Computed values

| formula | symmetry | system | experimental value | functional | remark | result |
|---|---|---|---|---|---|---|
| ordered Ga0.5Al0.5P | P-4m2 | +1% biaxial strain in the (001) plane | - | LDA | - | hole effective mass mh* harmonically averaged over directions 0.279 m0 |
| rhombohedral bismuth selenide | R-3m | +1% biaxial strain in the (0001) plane | - | LDA | - | E_strained − E_unstrained 1.554 meV atom⁻¹; avg. in-plane stress (+ = tension) 0.905 GPa |
| VPt2Si3 | Pmc21 | +2% biaxial strain in the (001) plane | - | r2SCAN | - | electronic DOS in a window of about ±0.4 eV centered on the Fermi energy 0.328 states/eV per atom; E_strained − E_unstrained 12.69 meV atom⁻¹; avg. in-plane stress (+ = tension) 6.848 GPa |
| B4 magnesium oxide | - | +3.6% shear strain between [1-100] and [0001] | unstrained MgO (periclase, Fm-3m): static permittivity 9.8 | PBE | - | ε(0) 6.1 |
| KBa4Sb3O | I4/mcm | - | - | SevenNet-0 (machine-learned potential) | - | formation enthalpy -1.34 eV/atom |
| La5YO9 | Cm | - | - | PBEsol | - | electron effective mass m* 1.35 m0 |
| LaAlP2 | P3m1 | - | - | WC | - | volume per atom 27.1 Å3/atom |
| Cu2KSe2 | I4/mmm | - | - | BLYP | doubtful: it relaxed to a cell whose proportions differ from the given one's by over 8% | electronic DOS in a window of about ±0.2 eV centered on the Fermi energy 0.694 states/eV per atom |
| Fe3SeO6 | P-1 | - | - | PBE+U | - | volume per atom 11.2 Å3/atom |
| AgHP2O6 | R32 | - | - | PBEsol | - | volume per atom 8.0 Å3/atom |
| FeCoMn2 | F-43m | - | - | PBE | - | cell length a 5.673 Å; ρ_calc 8.173 g/cm^3; mean NN distance 2.457 Å; minimum first-shell distance around Mn 2.457 Å; longest Mn bond length in the first coordination shell 2.457 Å |
| Cd2ZnS3 | Imm2 | - | - | LDA | - | θD from the mean sound velocity 261.3 K |
| In2AlP2Sb | Imm2 | - | - | PBE | - | calculated energy band gap 0.36 eV |
| BrF3 (bromine trifluoride) | Cmc21 | +0.5% biaxial strain in the (001) plane | unstrained BrF3 (Cmc21): volume 16.07 Å³/atom (diffraction) | MACE-MPA-0+D3(BJ) (machine-learned potential) | - | volume per atom 17.8 Å3/atom |
| NaTlO2 | R-3m | - | - | PW91 | - | volume per atom 14.3 Å3/atom |
| Ag4CuNiGe2 | Pmm2 | - | - | MACE-MPA-0 (machine-learned potential) | - | formation enthalpy 0.11 eV/atom |
| MgZnHg6SeSTe6 | R3m | +1.5% biaxial strain in the (0001) plane | - | PBEsol | doubtful: the gap is so narrow that the bands may be crossed or inverted | calculated smallest direct gap 0.066 eV |
| Zr2AsO | R-3m | at 7.5 GPa | - | rev-vdW-DF2 | - | electronic DOS in a window of about ±0.2 eV centered on the Fermi energy 0.530 states/eV per atom; ⟨vF⟩ 4.631 10⁵ m/s |
| BiAlO3 | R-3c | - | - | SevenNet-l3i5 (machine-learned potential) | - | volume per atom 11.0 Å3/atom |
| Ni3Sn2Bi2 | Cm | +3% uniaxial strain along [100] | - | r²SCAN+rVV10 | - | electronic DOS in a window of about ±0.2 eV centered on the Fermi energy 0.424 states/eV per atom |
| Ge2SeTe | P3m1 | - | - | PET-OMat-S (machine-learned potential) | - | c44 25.09 GPa; ν (Hill average) 0.246; aggregate compressional wave velocity VP 3.270 km/s; transverse acoustic velocity vT in polycrystalline form 1.898 km/s; θD from the mean sound velocity 211.4 K |
| FeGa2S4 (iron thiogallate) | - | 2D sheet, +0.75% biaxial strain in its plane | - | MACE-MPA-0 (machine-learned potential) | - | E_strained − E_unstrained 0.723 meV atom⁻¹; mean in-plane 2D stress (positive = tensile) 1.007 N/m |
| LiPbFeF6 | P-31c | - | - | PBE+U | - | magnetic moment per atom 0.00 μB per atom |
| Ba2ZrTiO6 | P4mm | -3% biaxial strain in the (110) plane, other dimensions held | unstrained Ba2ZrTiO6 (alloy, Pm-3m): band gap 3.3 eV (diffuse reflectance) | HSEsol | - | calculated energy band gap 4.00 eV |
| TaW6 | C2/m | -2.4% biaxial strain in the (001) plane | - | GFN1-xTB (tight binding) | - | E_strained − E_unstrained 32.23 meV atom⁻¹; avg. in-plane stress (+ = tension) -13.04 GPa |
| B5P2As2Sb | Imm2 | - | - | SevenNet-l3i5+D3(BJ) (machine-learned potential) | - | minimum optical phonon frequency ω_min at the Γ point (imaginary modes negative) 93.88 cm⁻¹ |
| RuCo2NiSi8 | Cmmm | - | - | CHGNet 0.3.0 (machine-learned potential) | doubtful: it relaxed to a cell whose proportions differ from the given one's by over 8% | volume per atom 13.6 Å3/atom |
| Pt3NiGe2Si2 | Pm | +1.2% biaxial strain in the (001) plane | - | PBE | - | longest Ni bond length in the first coordination shell 3.115 Å; (001) out-of-plane strain -1.222 % |
| Sc2PbZrO6 | R32 | - | - | MACE-MPA-0 (machine-learned potential) | without LO-TO splitting | maximum zone-center phonon frequency (no LO-TO splitting) 678 cm⁻¹ |
| NbCr2ZrP4 | Pm | at 6 GPa | - | PBEsol | - | magnetic moment per atom 0.53 μB per atom |
| CrO3 (chromium trioxide) | Ama2 | +0.8% biaxial strain in the (010) plane | - | LDA | doubtful | electron effective mass m* 6.48 m0 |
| IrCo | R-3m | -2.4% biaxial strain in the (0001) plane | - | PBEsol | - | electronic DOS in a window of about ±0.4 eV centered on the Fermi energy 1.256 states/eV per atom; largest local magnetic moment (spin contribution) 1.358 Bohr magnetons; E_strained − E_unstrained 35.36 meV atom⁻¹; avg. in-plane stress (+ = tension) -19.97 GPa |